Crystal & Symmetry & Case & Functional & Remark & Result & measured \\
\hline
LiNb2AgO6 & R32 & +2% uniaxial strain along [0001] & PBEsol & - & calculated minimum direct band gap 1.310 eV & - \\
AsGa$_2$P & No. 31 & (001) biaxial strain, ε = +2% & r²SCAN & - & cell volume per atom 22 Å3/atom & - \\
Al$_6$Cu$_2$Ru & No. 139 & (001) biaxial strain, ε = +3% & r²SCAN & - & electronic DOS in a window of about ±0.2 eV centered on the Fermi energy 0.419 states/eV per atom & - \\
cinnabar mercury(II) telluride & - & same cell size and shape as CdTe & PBEsol & without LO-TO splitting & highest-frequency Γ mode without LO–TO splitting 164 1/cm & HgTe (zinc blende, F-43m): highest zone-centre phonon 116 cm⁻¹ (film, 1.5 K, resonant Raman scattering) \\
Ag$_2$BaHfSb$_4$ & No. 99 & - & PBEsol & - & electronic DOS in a window of about ±0.2 eV centered on the Fermi energy 0.402 states/eV per atom & - \\
3C-carborundum & No. 216 & - & Tersoff (force field) & doubtful: it includes the strain energy of another functional's geometry & relative energy E$_{rel}$ (reference: P3m1 structure) -1415 meV atom⁻¹ & - \\
NiPtSi$_2$ & No. 31 & [010] axis strained uniaxially by +3% & PBE & - & electronic DOS in a window of about ±0.2 eV centered on the Fermi energy 0.286 states/eV per atom & - \\
Ruddlesden-Popper MnO$_4$Sr$_2$ & - & pressurized to 6 GPa & PBE & - & cell volume per atom 13 Å3/atom & MnO4Sr2 (I4/mmm) at ambient pressure: volume 12.80 Å³/atom (diffraction) \\
Co3Ni4Cu & P4mm & +1% uniaxial strain along [100] & EAM (force field) & - & cell volume per atom 11 Å3/atom & - \\
SSeSn$_2$ & No. 166 & - & PBEsol & - & Voigt–Reuss–Hill shear modulus 31.02 GPa; Hill Young's modulus E$_H$ 78.94 GPa; elastic stiffness constant C$_{11}$ 97.81 GPa; elastic stiffness constant C$_{12}$ 29.77 GPa; elastic stiffness constant C$_{13}$ 46.26 GPa; elastic stiffness constant C$_{33}$ 80.08 GPa & - \\
AlAs$_3$In$_6$P$_4$ & No. 160 & - & LDA & doubtful: the gap is so narrow that the bands may be inverted & direction-averaged hole mass m$_h$ (harmonic mean) 0.069 m0 & - \\
Cd$_3$MgO$_8$Sn$_4$ & No. 156 & - & PBEsol & - & ρ 6.204 g/cm3; mean distance to the closest neighbouring atom 2.096 angstrom; a-axis lattice constant 7.360 angstrom; lattice parameter c 5.502 angstrom; mean distance between the tin site and the 4 closest atoms 2.232 angstrom & - \\
GeSi2 & C2/m & +3% uniaxial strain along [100] & LDA & - & cell volume per atom 21 Å3/atom & - \\
Ge$_2$Si & No. 44 & pressurized to 4 GPa & GFN1-xTB (tight binding) & - & cell volume per atom 22 Å3/atom & - \\
perovskite-type rubidium niobate & No. 38 & - & SevenNet-l3i5 (machine-learned potential) & without LO-TO splitting & highest-frequency Γ mode without LO–TO splitting 640 1/cm & - \\
AlIn$_5$P$_6$ & No. 115 & [001] axis strained uniaxially by +1.2% & MACE-MPA-0 (machine-learned potential) & - & cell volume per atom 26 Å3/atom & - \\
Pd$_2$Sb$_2$Sr & No. 139 & same cell size and shape as SrPd$_2$As$_2$ & r²SCAN & - & electronic DOS in a window of about ±0.2 eV centered on the Fermi energy 0.308 states/eV per atom & - \\
beta-trisilicon tetranitride & No. 176 & - & r²SCAN & - & direction-averaged hole mass m$_h$ (harmonic mean) 1.015 m0 & - \\
rutile GeO2 & P42/mnm & started as Pnnm & PBE+D3(BJ) & - & energy relative to the rutile phase 0.000 meV atom⁻¹ & - \\
Al8Se5S3 & P3m1 & - & PET-OMat-S+D3(BJ) (machine-learned potential) & - & Voigt–Reuss–Hill shear modulus 18.08 GPa; Hill Young's modulus E$_H$ 45.35 GPa; elastic stiffness constant C$_{11}$ 96.33 GPa; elastic stiffness constant C$_{12}$ 29.35 GPa; elastic stiffness constant C$_{13}$ 9.65 GPa; elastic stiffness constant C$_{33}$ 32.42 GPa & - \\
Al$_2$AsGaSb$_2$ & No. 156 & - & PBE & - & incompressibility 52 GPa & - \\
cubic LaFeO3 & Pm-3m & at 2.5 GPa & PBE & doubtful & maximum site-projected spin moment 2.663 μB & LaFeO3 (orthorhombic perovskite, Pnma) at ambient pressure: ordered moment 4.4 μB (for Fe, neutron diffraction) \\
I$_6$PbSn & - & two-dimensional structure, ε$_{biax}$ = +1.2% in plane & PBEsol & - & mean distance to the closest neighbouring atom 2.915 angstrom; thickness t measured between outermost atomic centres 3.410 angstrom; shortest Sn–X distance (X in the first shell) 2.874 angstrom; maximum distance from Sn to its first-shell neighbors 2.879 angstrom & - \\
As$_6$SbSn$_5$ & No. 8 & same cell size and shape as Bi$_5$SbAs$_6$ & rev-vdW-DF2 & - & calculated E$_{gap}$ 0.0 eV & - \\
Pt2GeSi & Pmn21 & -1.5% biaxial strain in the (001) plane & PET-MAD-S 1.6 (machine-learned potential) & - & ΔE vs. the undeformed cell 5.158 meV atom⁻¹; avg. in-plane stress (+ = tension) -3.549 GPa & - \\
NaBeAs & P63/mmc & started as P63/mmc & HSE06@PBE & - & calculated E$_{gap}$ 2.0 eV & - \\
CoPtSi$_2$ & No. 26 & [100] axis strained uniaxially by +2.4% & PBE & - & maximum distance from Co to its first-shell neighbors 2.887 angstrom; mean ε$_{trans}$ -0.754 % & - \\
AlGaP$_2$ & No. 156 & [11-20] axis strained uniaxially by +0.75% & PBE & - & lowest zone-center optical phonon frequency (negative if imaginary) 69.06 1/cm; mean clamped-ion dielectric constant 9.274; static refractive index n(0) averaged over directions 3.045 & - \\
magnesium tin nitride (MgSnN$_2$) & No. 156 & - & LDA & without LO-TO splitting & highest-frequency Γ mode without LO–TO splitting 661 1/cm & - \\
Al$_4$Mg$_3$N$_8$Zn$_3$ & No. 5 & [010] axis strained uniaxially by +1.5% & PBEsol & doubtful & direction-averaged hole mass m$_h$ (harmonic mean) 1.171 m0 & - \\
CNbTa & No. 156 & P3m1-type order, 50% pairs of dissimilar atoms & r²SCAN & - & electronic DOS in a window of about ±0.4 eV centered on the Fermi energy 0.291 states/eV per atom; ΔE relative to the P3m1 ordered structure (33% unlike pairs) -1.762 meV atom⁻¹ & - \\
FeNi$_4$Pd$_2$Pt & No. 25 & (010) biaxial strain, ε = +0.5% & PBEsol & - & cell volume per atom 12 Å3/atom & - \\